Crystal, Case, measured, Theory, Remark, Maximum zone-center phonon frequency (no LO-TO splitting) [1/cm]
c-boron phosphide, +3% shear strain between [001] and [110], "unstrained BP (zinc blende, F-43m): highest zone-centre phonon = 794 cm⁻¹ (300 K, Raman scattering)", r2SCAN, without LO-TO splitting, 838